Cd3 Mg2 S1 Se4 (R3m)
functional: GGA-PBEsol
volume: 27 Å³ per atom

Al5 Ni2 Ti1 (I4/mmm)
functional: r²SCAN+rVV10
volume: 14 Å³ per atom

In1 Ru4 Sc5 (P4/mmm)
functional: r²SCAN+D3(BJ)-ATM
volume: 17 Å³ per atom

Mg1 O4 Ru1 (P2/c)
functional: MACE-MPA-0 (machine-learned potential)
volume: 11 Å³ per atom

Cl4 Fr3 K1 (Cmmm)
functional: r²SCAN
volume: 42 Å³ per atom

LaPdHg (P-62m)
functional: r²SCAN+D3(BJ)-ATM
volume: 23 Å³ per atom

Au (Im-3m)
functional: OFR2
volume: 17 Å³ per atom
observed: Au (Fm-3m): volume = 16.88 Å³/atom (293 K, diffraction)

Ba3GeO (I4/mcm)
functional: r²SCAN
volume: 31 Å³ per atom

Ta4TiC5 (Immm)
functional: MACE-MPA-0 (machine-learned potential)
volume: 11 Å³ per atom

P1 Si1 Te2 Y4 (P2/m)
functional: HSE
volume: 26 Å³ per atom

Pt2S3Te (Pm)
functional: rev-vdW-DF2
volume: 20 Å³ per atom

S2 Te1 (C2)
functional: HSE06+D3(BJ)
volume: 25 Å³ per atom

Ti2TaP (Cmcm)
functional: r²SCAN+D3(BJ)
volume: 15 Å³ per atom

Co1 Pd1 Pt2 Se6 (R-3)
functional: r²SCAN+rVV10
volume: 20 Å³ per atom

Co3 Si1 U2 (P63/mmc)
functional: CHGNet 0.3.0 (machine-learned potential)
volume: 14 Å³ per atom

Sb2 Zn1 (P21/c)
functional: PET-OMat-S (machine-learned potential)
volume: 32 Å³ per atom

Am1 Cl3 (P63/m)
functional: GGA-PBEsol
volume: 24 Å³ per atom
observed: volume = 24.86 Å³/atom (diffraction)

In1 Li2 Sb1 Se4 (I-4m2)
functional: HISS
volume: 22 Å³ per atom

Pd1 Pt4 Ru1 (P4/mmm)
functional: r²SCAN
volume: 15 Å³ per atom

V3TeSe (Cmcm)
functional: r²SCAN+D3(BJ)
volume: 18 Å³ per atom

Ge3 S2 Se2 Sn3 Te2 (Cm)
functional: PET-OMat-S (machine-learned potential)
volume: 27 Å³ per atom

Co1 Fe1 Pt1 (I4mm)
functional: GGA-PBEsol
volume: 12 Å³ per atom

TlAsTe2 (R-3m)
functional: HSE
volume: 31 Å³ per atom

Ag1 Au5 Ge2 (Amm2)
functional: GGA-PBEsol
volume: 17 Å³ per atom

As1 La2 Te1 (R-3m)
functional: GGA-PBEsol
volume: 31 Å³ per atom

Pb3 S1 Se3 Sn1 (Cm)
functional: HSE
volume: 28 Å³ per atom

As3 Au4 Ba2 P1 Sr2 (C2)
functional: PET-MAD-S 1.6 (machine-learned potential)
volume: 26 Å³ per atom

Ag3 Al4 Co1 (C222)
functional: GGA-PBEsol
volume: 15 Å³ per atom

Cd3 Se4 Sn1 (I-42m)
functional: r²SCAN
volume: 31 Å³ per atom

zinc-blende InP (F-43m)
functional: r²SCAN
volume: 26 Å³ per atom
observed: volume = 25.03 Å³/atom (diffraction)

Li2IrSi3 (P63/mmc)
functional: MACE-MPA-0 (machine-learned potential)
volume: 14 Å³ per atom

Ag3 Al2 Ga1 S6 (P31m)
functional: TPSS
remark: doubtful: this method may have relaxed the cell to another structure than the given one
volume: 19 Å³ per atom